Computed values

GGA-PBE run on Cd₃SeTe₂ (space group P3m1), P3m1 atomic arrangement with 17% mixed pairs finished: energy relative to the P3m1 order with 33% unlike pairs = -0.994 meV/atom
rSCAN run on GeSiCSn (space group R3m) finished: density of states within about 0.2 eV of the Fermi level = 0.024 states/eV per atom
GGA-PBEsol run on Al3As2Sb (space group I-4m2) (remark: doubtful) finished: static dielectric constant = 12.5
MACE-MPA-0 (machine-learned potential) run on Ru₂Co₂NiSi₁₀ (space group Cm), (001) biaxial strain, ε = +2% finished: energy relative to the unstrained cell = 6.673 meV/atom, mean in-plane stress, positive in tension = 3.767 GPa
GGA-PBEsol run on Ga2Al2SnO8 (space group C2/m), +2% biaxial strain in the (100) plane, other dimensions held finished: calculated smallest direct gap = 2.514 eV
GGA-PBE run on MnRhCd2 (space group Fm-3m), at 3 GPa finished: volume = 16.7 Å³/atom
GGA-PBEsol run on CrNb₃S₆ (space group P6₃22), (101̄0) biaxial strain, ε = +0.5% (remark: doubtful) finished: net magnetic moment = 0.30 μB/atom; vs expt.: unstrained CrNb3S6 (sqrt3 x sqrt3 Cr-intercalated 2H-NbS2, P6322): saturation moment per atom = 0.268 μB (single crystal, 2 K, M(H) magnetometry)
GGA-PBE run on SrCaTa₂O₆ (space group P4/mmm) finished: density = 7.343 g/cm³, mean distance to the nearest neighbour = 2.189 Å, lattice constant a = 5.718 Å, lattice constant c = 4.049 Å, mean distance from the Ta site to its 6 nearest neighbours = 2.023 Å
r²SCAN run on Te₃MoO₁₂ (space group P4mm), constrained to the W₃MoO₁₂ lattice finished: mean distance to the nearest neighbour = 1.863 Å, mean distance from the Te site to its 5 nearest neighbours = 1.887 Å
GGA-PBE run on Pb₂HfNbO₆ (space group I4/m) finished: volume = 13.9 Å³/atom
GGA-PBE run on HfTiO₄ (space group C2/m), (010) biaxial strain, ε = +3% finished: energy relative to the unstrained cell = 21.74 meV/atom, mean in-plane stress, positive in tension = 8.217 GPa
GGA-PBE run on HfPdSe₄ (space group P2/m) finished: density of states within about 0.2 eV of the Fermi level = 0.277 states/eV per atom
GGA-PBEsol run on BaSrZr₂O₆ (space group Amm2), ε_[001] = +0.5%, uniaxial finished: lattice constant a = 8.302 Å, lattice constant b = 5.867 Å, lattice constant c = 5.924 Å, density = 5.795 g/cm³, mean distance to the nearest neighbour = 2.206 Å, shortest distance from Sr to its first shell of neighbours = 2.674 Å
r²SCAN run on YAg3B (space group Pm-3m) finished: volume = 17.8 Å³/atom
SevenNet-0 (machine-learned potential) run on Ba2ZrNbO6 (space group P4/mmm) finished: elastic constant C44 = 62.65 GPa
TPSS run on ferrite (Fe), Fmmm input geometry finished: net magnetic moment = 2.34 μB/atom; vs expt.: saturation moment per atom = 2.221 μB (extrapolated to 0 K)
RPBE run on Ag (space group I4/mmm) finished: calculated band gap = 0.00 eV; vs expt.: Ag (Fm-3m): band gap = 0 eV (a metal, no gap)
LDA run on wurtzite BeTe (space group P6₃mc) finished: shear modulus (Hill average) = 44.10 GPa, Young's modulus (Hill average) = 108.0 GPa, elastic constant C11 = 130.6 GPa, elastic constant C12 = 39.16 GPa, elastic constant C13 = 25.81 GPa
HSE06@PBE run on GeTe, sheet, +1.5% biaxial strain in its plane finished: ionization energy = 4.32 eV
PET-OMat-S (machine-learned potential) run on Rb₂PdTe₂ (space group Immm) finished: volume = 36.3 Å³/atom
PET-OMAD-S (machine-learned potential) run on LaYN₂ (space group P1̄) finished: volume = 16.3 Å³/atom
PET-OMAD-S (machine-learned potential) run on AgCd₂CCl (space group Imma), atomic ordering with Ima2 symmetry finished: bulk modulus = 83 GPa
GGA-PBE run on Zn₂As₂O₇ (space group C2/m), (010) biaxial strain, ε = +2.4% finished: lattice constant a = 6.939 Å, lattice constant b = 8.396 Å, lattice constant c = 4.992 Å, density = 4.637 g/cm³, mean distance to the nearest neighbour = 1.779 Å, shortest distance from As to its first shell of neighbours = 1.711 Å
vdW-DF-C09 run on Co₂PtNi (space group Cmmm), ε_[001] = -1.5%, uniaxial finished: net magnetic moment = 1.09 μB/atom